According to DFT (PBE), OsTiP (space group P-62m) has a calculated Eg of 0.00 eV. When OsTiP (P-62m) is measured, the band gap is 0 eV (C22 (Fe2P type), a metal, no gap). At the hybrid DFT (HSE06) level, CdK2O2 (space group I4/mmm) shows a calculated Eg of 3.13 eV. According to hybrid DFT (HSE06), Cs2PtI4 (space group P4/mmm) has a calculated Eg of 2.42 eV. At the hybrid DFT (HSE06) level, BiPbK (space group Pnma) shows a calculated Eg of 0.00 eV. At the DD-r²SCANH level, Li2C2O4 (space group C2/m) shows a calculated Eg of 7.06 eV. According to DFT (r2SCAN), SnCs2I2Cl2 (space group I4/mmm) has a calculated Eg of 1.79 eV. As measured, it has an optical gap of 2.62 eV. At the r²SCAN+U level, FeNaCs2F6 (space group P-3m1) shows a calculated Eg of 3.86 eV. According to r²SCAN+rVV10, ordered Hf0.5Zr0.5OS (space group R3m) has a calculated Eg of 1.31 eV. At the r²SCAN+rVV10 level, HgMnCl4 (space group R-3m) shows a calculated Eg of 2.15 eV. At the hybrid DFT (HSE06) level, BiRb5O5 (space group P1) shows a calculated Eg of 2.66 eV. According to r²SCAN+rVV10, BaPd3O6 (space group C2/m) has a calculated Eg of 0.47 eV. According to DFT (r2SCAN), CuScGe (space group P-62m) has a calculated Eg of 0.00 eV. According to r²SCAN+U, CsFe2As2O7 (space group P1) has a calculated Eg of 1.14 eV. At the r²SCANh level, cotunnite TiO2 shows a calculated Eg of 3.14 eV. As measured, TiO2 (phase not stated) has a band gap of 3.0 eV (298 K). According to hybrid DFT (HSE06), Tl2PdCl4F2 (space group I4/mmm) has a calculated Eg of 1.29 eV. At the hybrid DFT (HSE06) level, InTeI (space group Pmn21) shows a calculated Eg of 2.31 eV. According to DFT (r2SCAN), As2S (space group C2/c) has a calculated Eg of 1.15 eV. At the r²SCAN+U level, TcFe2ZnO6 (space group R3) shows a calculated Eg of 1.36 eV. At the hybrid DFT (HSE06) level, Cs2SnI2Br4 (space group I4/mmm) shows a calculated Eg of 1.55 eV. When Cs2SnI2Br4 (alloy, Fm-3m) is measured, the optical gap is 1.63 eV (film, UV-vis-NIR absorption edge). At the DFT (PBEsol) level, Mn2Ti (space group P63/mmc) shows a calculated Eg of 0.00 eV. At the r²SCAN+U level, MnCaCl4 (space group I41/a) shows a calculated Eg of 4.93 eV. According to DFT (r2SCAN), VO(PO4) (space group P4/n) has a calculated Eg of 2.30 eV. According to r²SCANh, ZnCs2SiO4 (space group Fmm2) has a calculated Eg of 4.20 eV. According to DFT (PBE), orthorhombic HfEuO3 has a calculated Eg of 0.45 eV. At the hybrid DFT (HSE06) level, Sn2RbIF4 (space group Amm2) shows a calculated Eg of 3.58 eV. At the hybrid DFT (HSE06) level, MoTeSe (space group P-6m2) shows a calculated Eg of 0.79 eV. According to hybrid DFT (HSE06), CdLuRbF6 (space group Imma) has a calculated Eg of 6.22 eV. According to DFT (PBEsol), chalcopyrite CdGeAs2 (space group I-42d) has a calculated Eg of 0.00 eV. In the lab, CdGeAs2 (I-42d) shows a band gap of 0.53 eV. At the r²SCAN+rVV10 level, Be2H3NBr2 (space group C2) shows a calculated Eg of 5.74 eV. According to hybrid DFT (HSE06), SnBaTl2Se4 (space group I-42m) has a calculated Eg of 1.36 eV. According to r²SCAN+U, ScNiSr3O6 (space group C2/c) has a calculated Eg of 0.80 eV. At the DFT (r2SCAN) level, SnBi2S5 (space group Pbam) shows a calculated Eg of 0.34 eV.